First-principles data

When HfZrTiN3 [P3m1] is calculated with DFT (r2SCAN), the lattice constant a is 3.158 Å, the cell parameter along the c axis is 7.692 Å, the density is 8.989 g/cc and the average nearest-neighbor distance is 2.204 Å.

When Hg2PCl [No. 160] is calculated with DFT (PBE), the mean atomic volume is 30 Å3/atom.

We ran DFT (LDA) on Ge3N4 (germanium nitride) [No. 159] and found that its mean atomic volume is 12 Å3/atom.

When Sc2GeSnO7 [Cm] is calculated with DFT (r2SCAN) (remark: doubtful), the hole eff. mass (directional harmonic avg.) is 2.263 m₀.

When Ga5P3As2 [R3m] is calculated with DFT (LDA), the CBM effective mass is 0.05 m₀.

We ran DFT (PBEsol) on TaVMoO8 [Cm] (+1% uniaxial strain along [001]) and found that its hole eff. mass (directional harmonic avg.) is 2.337 m₀, its elastic strain energy is 0.511 meV per atom and its stress along the uniaxial loading direction (positive for tension) is 1.218 GPa.

When rutile-type zirconium dioxide [No. 136] is calculated with DFT (LDA), the mean atomic volume is 12 Å3/atom. Measurements on ZrO2 (P21/c) find a volume of 11.70 Å³/atom (diffraction).

When Hf5Zr3N8 [Cm] (-3% uniaxial strain along [010]) is calculated with PET-OMAD-S (machine-learned potential), the elastic strain energy is 10.66 meV per atom and the stress along the uniaxial loading direction (positive for tension) is -10.01 GPa.

We ran PBE+D3(BJ) on KO3Br [R3m] and found that its calculated electronic band gap is 3.6 eV.

We ran mBJ on SrPbTiSnO6 [No. 129] (remark: doubtful) and found that its CBM effective mass is 0.96 m₀.

When the Er-V-Pd compound Er3V9Pd2 [No. 71] is calculated with DFT (PBE), the mean atomic volume is 18 Å3/atom.

We ran DFT (LDA) on PbSi4CGe4 [No. 160] and found that its average DOS within approximately ±0.2 eV of the Fermi level is 0.232 states/eV per atom.